Calculated properties

At the DFT-r2SCAN level, cubic K2SiH6 (Fm-3m) shows a ΔHf of -0.25 eV per atom.
As measured, Nb (Im-3m) has a mean surface energy of 2.1 J/m² (high temperature, printed temperature unit doubtful). At the DFT-r2SCAN level, body-centered cubic niobium(310) surface shows a specific surface energy of 2.42 J m-2.
In the lab, La2CuSbS5 (Ima2) shows a band gap of 2.06 eV. According to DFT-HSE06, La2CuSbS5 (Ima2, #46) has a calculated smallest direct gap of 2.48 eV.
According to DFT-r2SCAN, CoNiP (F-43m, #216) has a max. atomic moment of 0.75 Bohr magnetons, a Js of 0.00 T, a magnitude of the spin polarization at the Fermi level of 0.0 % and a ferromagnetic stabilization energy relative to the lowest competing magnetic order of -19 meV per magnetic atom.
At the DFT-PBE level, Cr6GeSe (Pm-3, #200) shows a shear modulus of elasticity of 111 GPa and a tensile modulus of 285 GPa.
According to r2SCAN+rVV10, half-Heusler TaRhSn has a ΔHf of -0.53 eV per atom.
As measured, CrO2 (P42/mnm) has a cohesive energy of 5.16 eV per atom. As measured, CrO2 (rutile, P42/mnm) has a density of 4.89 g/cm³ (X-ray density). According to DFT-r2SCAN, chromium dioxide (CrO2) (Pnma, #62) has a density of 4.50 g/cm3, a formation energy with respect to competing phases of 71 meV per atom, a cohesive energy of the solid of 5.17 eV per atom and an electronic DOS g(EF) of 0.19 per eV per atom.
At the DFT-HSE06 level, Pr2(CN2)3 (C2/m, #12) (remark: 4f levels left out) shows a calculated electronic band gap of 3.65 eV.
According to DFT-r2SCAN, Nd2SnS5 (Pbam) (remark: 4f moments left out) has a magnetization M of 0.00 μB per atom.
At the DFT-r2SCAN level, TlCuMnSe2 (I-4m2, #119) shows a ΔHf of -0.60 eV per atom.
Experiment gives NaOH (α, Cmcm) a formation enthalpy of -426.6 kJ/mol (298 K). At the DFT-r2SCAN level, monoclinic sodium hydroxide shows a ΔHf of -1.43 eV per atom.
According to DFT-r2SCAN, Ca5Ti3F16 (R-3m, #166) (remark: the magnetic order is undecided) has a magnetization M of 0.25 μB per atom.
At the r2SCAN+U level, La2ThI2Br5 (I4/mmm, #139) shows a volume of 32.6 A^3/atom.
At the DFT-r2SCAN level, iron(III) iodate (Fe(IO3)3) (P6_3, #173) shows a volume of 14.7 A^3/atom.
At the DFT-PBE level, KLuSe2 (R-3m) shows a ΔHf of -1.71 eV per atom.
Experiment gives Bi2O3 (P21/c) a formation enthalpy of -573.9 kJ/mol. According to DFT-PBE, bismuth oxide (Bi2O3) (R32, #155) has a ΔHf of -1.04 eV per atom.